Simulation summary

compound; symmetry; system; measured; functional; remark; computed VBM–CBM gap [eV]
YTaN2; P63/mmc; -; -; HSE06; -; 0.00
CsRbZn2SbP; P3m1; 1 + 1 superlattice; -; HSE06; doubtful: differences from other cells or methods may come from unequal k-meshes, smearings or other settings; 0.41
rhombohedral Pb₂Sn₂SSeTe₂; R3m; 2 + 2 superlattice; -; GW (G₀W₀@r²SCAN); -; 0.50
Cd3Hg3S4Se2; P1; 1 + 1 superlattice; -; HSE06; -; 0.90
NaTiS2; P-3m1; -; -; PBEsol; -; 0.00
tetragonal Ga₃P₂As; I-4m2; -; -; PBEsol; -; 1.27
wurtzite MgS; P63mc; -; -; B1WC; -; 4.48
tetragonal CuHg₂GaS₄ (copper mercury gallium sulfide); I-42m; -; -; HSE06; -; 1.05
wurtzite GeC; P63mc; -; -; GW (G₀W₀@r²SCAN); -; 3.32
Sc2NAs; R-3m; -; -; vdW-DF-cx; -; 0.00
tetragonal Fe-Pt-Ni compound Fe₂Pt₃Ni; P4/mmm; -; -; HSE06; -; 0.00
orthorhombic GaAlPt₂NiTi; Pmm2; 1 + 1 superlattice; -; HSE12; -; 0.00
tetragonal LaZnSi (lanthanum zinc silicide); I4₁md; -; -; TASK; -; 0.00
orthorhombic Ta-Ti-W-Ir compound Ta₃Ti₃WIr₅; Cmm2; 1 + 1 superlattice; -; HISS; -; 0.00
rhombohedral RbLaS₂ (rubidium lanthanum sulfide); R-3m; -; RbLaS2 (R-3m): optical gap 3.84 eV (at room temperature, from photoluminescence excitation spectra, on an Eu-doped single crystal); PBEsol+SOC; doubtful; 2.46
trigonal TaSeS; P3m1; 3 + 3 superlattice; TaSeS (phase not stated): band gap 0 eV (a metal, no gap); SCAN+rVV10; -; 0.00
tetragonal Co-In-Sn compound CoInSn; P4/mbm; 1 + 1 superlattice; -; HISS; -; 0.00
Nb3Co; Pm-3n; -; -; HSE06; -; 0.00
orthorhombic Ta-Ru compound Ta₅Ru; Cmmm; -; -; HISS; -; 0.00
tetragonal SrNiRuSi₂ (strontium nickel ruthenium silicide); I-4m2; -; -; TPSS; -; 0.00
In2AlGaSe6; R3m; 2 + 2 superlattice; -; LDA; -; 0.34
Ti8CoIr; P4/m; 1 + 1 superlattice; -; BLYP; -; 0.00
Ti6SnPb; Pm-3; 1 + 1 superlattice; -; HSE03; -; 0.00
L12 CrPt3; Pm-3m; -; -; MS-B86bl; -; 0.00